First-principles data

polar Pca2₁ HfO₂ with anion-site N at 9.38% and charge-compensating O vacancies at 4.69% of the O sites, Hf₃₂O₅₅N₆ supercell, cell shape and volume relaxed to zero stress
functional: DFT (r2SCAN)
remark: not checked against measurements
lattice constant a: 5.222 Å
lattice constant b: 5.039 Å
lattice constant c: 5.098 Å

Al₀.₆₇Sc₀.₃₃N, layered hexagonal, buckling suppressed by constraint, Ga dopant on 16.7% of cation sites, wz (0001) in-plane lattice, ε∥ = -1%, 1 SQS, Al₂₄Sc₁₆Ga₈N₄₈
functional: r2SCAN+rVV10
remark: not checked against measurements
lattice constant a: 3.237 Å
lattice constant c: 4.632 Å

AgHf [P4/nmm, #129]
functional: DFT-PBEsol
lattice constant a: 3.399 Å
lattice constant c: 6.521 Å

RuTaTe₄ [Pmn2₁, #31], a is the shortest and c the longest lattice vector
functional: DFT (r2SCAN)
remark: without dispersion, so weakly bound layers or chains may lie too far apart
lattice constant a: 3.739 Å
lattice constant b: 12.567 Å
lattice constant c: 13.899 Å

wurtzite AlN with Mg on 12.5% of the cation sites and W on 4.17% of the cation sites, stress-free, one quasi-random Al40Mg6W2N48 cell
functional: hybrid DFT (HSE06)
remark: not checked against measurements
lattice constant a: 3.159 Å
lattice constant c: 4.992 Å

polar orthorhombic (space group No. 29) Hf₀.₅Zr₀.₅O₂ co-substituted with La (3.12% of cation sites) and Ga (3.12% of cation sites) plus compensating O-site vacancies (1.56% of O sites), zero pressure, one Hf₁₅Zr₁₅LaGaO₆₃ SQS
functional: hybrid DFT (HSE06)
remark: not checked against measurements
lattice constant a: 5.259 Å
lattice constant b: 5.042 Å
lattice constant c: 5.096 Å

wurtzite GaN with Zn on 2.08% of the cation sites and O on 2.08% of the anion sites, stress-free, one quasi-random Ga47ZnN47O cell
functional: r2SCAN+rVV10
remark: not checked against measurements
lattice constant a: 3.178 Å
lattice constant c: 5.176 Å

In-doped wurtzite GaN with In on 16.7% of cation sites, (0001) film, εxx = εyy = -2%, single SQS cell (Ga₄₀In₈N₄₈)
functional: DFT (LDA)
remark: not checked against measurements
lattice constant a: 3.146 Å
lattice constant c: 5.284 Å

perovskite SrTiO3 with 3 Ba for Sr in 4 formula units, lowest arrangement found, (111) film at 0% biaxial strain, space group Pm, pseudocubic axes a ≤ b ≤ c
functional: r2SCAN+rVV10
remark: not checked against measurements; for one orientation of the dopants
lattice constant a: 3.967 Å
lattice constant b: 3.983 Å
lattice constant c: 3.983 Å
volume per formula unit: 62.92 Å³
mean bond angle at the anions that join octahedra: 173.0 degrees
largest deviation of a cell angle from 90°: 0.1 degrees

polar orthorhombic (Pca21) ZrO₂ with Sc on 6.25% of the cation sites and compensating vacancies on 1.56% of the O sites, (111) film, εxx = εyy = +2%, single SQS cell (Zr₃₀Sc₂O₆₃)
functional: r2SCAN+rVV10
remark: not checked against measurements
lattice constant a: 5.303 Å
lattice constant b: 5.096 Å
lattice constant c: 5.130 Å

Be/O co-doped Al₀.₇₅Sc₀.₂₅N (4.17% Be on metal sites, 4.17% O on anion sites) constrained to the flat-layered hexagonal geometry, zero pressure, one Al₃₄Sc₁₂Be₂N₄₆O₂ SQS
functional: r2SCAN+rVV10
remark: not checked against measurements
lattice constant a: 3.381 Å
lattice constant c: 4.254 Å

anatase-phase TiO₂ with 1 Ti replaced by Y and 1 O replaced by F in a cell of 16 formula units, most favorable arrangement found, cell and ions relaxed, space group Pm, axes referred to ideal anatase, a ≤ b
functional: r2SCAN+rVV10
remark: not checked against measurements
lattice constant a: 3.779 Å
lattice constant b: 3.802 Å
lattice constant c: 9.767 Å
volume per formula unit: 35.08 Å³
largest deviation of a cell angle from 90°: 0.1 degrees

Al₀.₈₃Sc₀.₁₇N, layered hexagonal, buckling suppressed by constraint, Gd dopant on 2.08% of cation sites, zero pressure, one Al₃₉Sc₈GdN₄₈ SQS
functional: r2SCAN+rVV10
remark: not checked against measurements
lattice constant a: 3.377 Å
lattice constant c: 4.239 Å

polar orthorhombic (Pca21) ZrO₂ with Ba on 3.12% of the cation sites and compensating vacancies on 1.56% of the O sites, (111) film, εxx = εyy = -2%, single SQS cell (Zr₃₁BaO₆₃)
functional: DFT (r2SCAN)
remark: not checked against measurements
lattice constant a: 5.260 Å
lattice constant b: 5.039 Å
lattice constant c: 5.089 Å

scandium- and vanadium-doped TiO₂ anatase (1 Sc and 1 V in place of titanium in 16 formula units), lowest-energy configuration found, zero stress, space group P1, axes of the ideal anatase cell with a ≤ b
functional: r2SCAN+rVV10
remark: not checked against measurements
lattice constant a: 3.782 Å
lattice constant b: 3.796 Å
lattice constant c: 9.522 Å
volume per formula unit: 34.18 Å³
largest deviation of a cell angle from 90°: 0.4 degrees

Mg/Ta co-substituted AlN in the layered hexagonal phase, kept flat, with cation-site fractions of 25% and 12.5%, respectively, zero pressure, one Al₃₀Mg₁₂Ta₆N₄₈ SQS
functional: DFT (r2SCAN)
remark: not checked against measurements
lattice constant a: 3.409 Å
lattice constant c: 4.230 Å

hexagonal wurtzite Al₀.₇₅Sc₀.₂₅N with a cation-site Ca fraction of 2.08% and an anion-site O fraction of 2.08%, zero pressure, one Al₃₅Sc₁₂CaN₄₇O SQS
functional: r2SCAN+rVV10
remark: not checked against measurements
lattice constant a: 3.231 Å
lattice constant c: 5.012 Å

Zn-Ta co-doped wurtzite AlN with 33.3% Zn and 16.7% Ta on the cation sites, zero pressure, one Al₂₄Zn₁₆Ta₈N₄₈ SQS
functional: DFT (LDA)
remark: not checked against measurements
lattice constant a: 3.202 Å
lattice constant c: 5.003 Å

Li-Ga co-doped wurtzite ZnO with 25% Li and 25% Ga on the cation sites, zero pressure, one Zn₂₄Li₁₂Ga₁₂O₄₈ SQS
functional: hybrid DFT (HSE06)
remark: not checked against measurements
lattice constant a: 3.211 Å
lattice constant c: 5.126 Å

B3-type AlN with cation-site occupancies of 4.17% Ca and 4.17% Hf, zero pressure, one Al₄₄Ca₂Hf₂N₄₈ SQS
functional: r2SCAN+rVV10
remark: not checked against measurements
lattice constant a: 4.424 Å

B19 MoIr [Pmma], axes b < a < c
functional: DFT-PBEsol
lattice constant a: 4.412 Å
lattice constant b: 2.747 Å
lattice constant c: 4.794 Å
observed: a = 4.429, b = 2.752, c = 4.804 Å (diffraction, on the paper's own axes)

GaN, layered hexagonal, buckling suppressed by constraint, Nd dopant on 16.7% of cation sites, zero pressure, one Ga₄₀Nd₈N₄₈ SQS
functional: DFT (r2SCAN)
remark: not checked against measurements
lattice constant a: 3.428 Å
lattice constant c: 4.994 Å

rutile TiO2 with 4 Al for Ti and 2 O vacancies in 12 formula units, lowest arrangement found, stress-free, space group Pmma, the ideal rutile cell's axes a ≤ b
functional: DFT-PBEsol
remark: not checked against measurements
lattice constant a: 4.536 Å
lattice constant b: 4.536 Å
lattice constant c: 2.936 Å
volume per formula unit: 30.14 Å³
largest deviation of a cell angle from 90°: 3.7 degrees

wurtzite ZnO with Mn on 8.33% of the cation sites, stress-free, one quasi-random Zn44Mn4O48 cell
functional: hybrid DFT (HSE06)
remark: not checked against measurements
lattice constant a: 3.261 Å
lattice constant c: 5.235 Å